Calculated properties

PBE+D3(BJ) gives PtPb2 [P-3m1] a density of 13.07 g/cm³, a mean distance to the nearest neighbour of 2.796 Å, a lattice constant a of 3.835 Å, a lattice constant c of 6.077 Å and a mean distance from the Pb site to its 3 nearest neighbours of 2.796 Å.
GFN1-xTB (tight binding) gives tetragonal Al2As3Ga [I-4m2, No. 119] (+1% equibiaxial strain in (110)) a volume of 22.6 Å³/atom.
GGA-PBEsol predicts that monoclinic C5HfTa2W2 [C2/m, No. 12] has a formation energy of -0.43 eV/atom.
PW91 gives an ultrathin sheet of BrISn (at the lattice parameters of PbBrI) (remark: doubtful) a hole mass (harmonic mean over directions) of 1.950 m_e.
RPBE gives hexagonal N3NbTa2 [P-62m, No. 189] (remark: doubtful: it includes the strain energy of another functional's geometry) a formation energy of -0.99 eV/atom.
GGA-PBE predicts that monoclinic Al2GaInN4 [Pm, No. 6] has a hole mass (harmonic mean over directions) of 0.561 m_e.
As measured, O5TaV (Pnma) at ambient pressure has a volume of 16.19 Å³/atom (diffraction). rev-vdW-DF2 gives tetragonal O5TaV [I4mm, No. 107] (at a pressure of 6 GPa) a volume of 16.3 Å³/atom.
SevenNet-l3i5 (machine-learned potential) predicts that Pb3ZrTi2O9 [P4mm] (+1.5% biaxial strain in the (001) plane) (remark: doubtful: it relaxed to a cell whose proportions differ from the given one's by over 8%) has a volume of 14.2 Å³/atom.
GGA-PBE predicts that tetragonal CaHf2O6Sr [P4/mmm, No. 123] (remark: doubtful: it includes the strain energy of another functional's geometry) has a formation energy of -3.37 eV/atom.
PET-OMat-S (machine-learned potential) predicts that zincblende gallium nitride [F-43m, No. 216] (+2.4% equibiaxial strain in (110)) has an energy relative to the unstrained cell of 15.42 meV/atom and a mean in-plane stress, positive in tension of 8.438 GPa.
GGA-PBEsol predicts that orthorhombic Mo3NbTi2 [Cmmm, No. 65] (+1.2% equibiaxial strain in (001)) has a lattice constant a of 3.206 Å, a lattice constant b of 4.626 Å, a lattice constant c of 12.83 Å, a density of 8.317 g/cm³, a mean distance to the nearest neighbour of 2.656 Å and a shortest distance from Ti to its first shell of neighbours of 2.628 Å.
GGA-PBE predicts that monoclinic MoN4W2Zr [P2/m, No. 10] has a density of states within about 0.2 eV of the Fermi level of 0.409 states/eV per atom.
GFN1-xTB (tight binding) gives trigonal Ge3Si3Sn2 [P3m1, No. 156] an elastic constant C44 of 17.63 GPa, a Poisson's ratio (Hill average) of 0.375, a Vickers hardness (empirical estimate) of 2.701 GPa, a longitudinal speed of sound in a polycrystal of 4.478 km/s, a transverse speed of sound in a polycrystal of 2.003 km/s and an elastic Debye temperature of 229.7 K.
PBE+D3(BJ) predicts that cubic InNa [Fd-3m, No. 227] has a formation energy of -0.19 eV/atom.
r2SCAN+rVV10 gives defect chalcopyrite Al2CdTe4 [I-4, No. 82] a hole mass (harmonic mean over directions) of 0.308 m_e.
r²SCAN predicts that trigonal As2Ga2InP [P3m1, No. 156] (remark: without LO-TO splitting) has a highest zone-center phonon frequency of 331 cm-1.
In the lab, GaInO3 (P63/mmc) shows a volume of 11.42 Å³/atom (diffraction). PET-MAD-S 1.6 (machine-learned potential) gives GaInO3 [P63/mmc] a volume of 11.5 Å³/atom.
r²SCAN gives ZnHfF6 [Fm-3m] a mean electron effective mass of 0.60 m_e.
PBE+D3(BJ) predicts that rhombohedral BiSb3Te6 [R3m, No. 160] (-4.5% equibiaxial strain in (0001)) has a volume of 30.5 Å³/atom.
GGA-PBEsol gives CuAgCl2 [P-4m2] a lowest optical phonon at the zone centre (negative if imaginary) of 24.34 cm⁻¹.
When unstrained LiMnAs (P4/nmm) is measured, the volume is 18.72 Å³/atom (diffraction). PET-OMat-S (machine-learned potential) predicts that LiMnAs [P4/nmm] (-0.5% biaxial strain in the (001) plane) has a volume of 15.6 Å³/atom.
GGA-PBEsol gives Ti3NbCo12 [Cmmm] (-1.5% biaxial strain in the (010) plane) a lattice constant a of 6.967 Å, a lattice constant b of 10.11 Å, a lattice constant c of 4.927 Å, a density of 9.027 g/cm³, a mean distance to the nearest neighbour of 2.454 Å and a shortest distance from Co to its first shell of neighbours of 2.446 Å.
PET-OMat-S (machine-learned potential) gives orthorhombic CdS3Sn3Te [Pmm2, No. 25] a formation energy of -0.37 eV/atom.
GGA-PBEsol gives monoclinic GaIn3N4 [Pm, No. 6] a mean distance from the Ga site to its 4 nearest neighbours of 1.992 Å.
DFT-LDA gives tetragonal Al8Ni4Y [I4/mmm, No. 139] (remark: doubtful: it includes the strain energy of another functional's geometry) a formation energy of -0.61 eV/atom.
r²SCAN gives SnPb2CGe2 [P3m1] (remark: doubtful: it includes the strain energy of another functional's geometry) a formation energy of 0.78 eV/atom.
MACE-MPA-0 (machine-learned potential) predicts that HfZr3N4 [Pm-3m] has a shear modulus (Hill average) of 125.0 GPa, a Young's modulus (Hill average) of 322.9 GPa, an elastic constant C11 of 493.6 GPa, an elastic constant C12 of 140.7 GPa, an elastic constant C44 of 98.95 GPa and a Poisson's ratio (Hill average) of 0.292.
r²SCAN predicts that BaSrMn2O6 [P-6m2] (spins ferromagnetic) has a volume of 13.1 Å³/atom.
PBE+U gives tetragonal Ni3O5Si [P4/nmm, No. 129] a lattice constant a of 6.471 Å and a lattice constant c of 4.521 Å.
PET-OMat-S (machine-learned potential) gives monoclinic AsIn2Sb [Cc, No. 9] an energy relative to the P3m1 order of -4.514 meV/atom.
Experiment gives InN (P63mc) a volume of 15.39 Å³/atom (diffraction). PET-OMat-S+D3(BJ) (machine-learned potential) gives InN [F-43m] a volume of 15.8 Å³/atom.
r²SCAN gives monoclinic HfSi4Zr [C2/m, No. 12] a volume of 16.5 Å³/atom.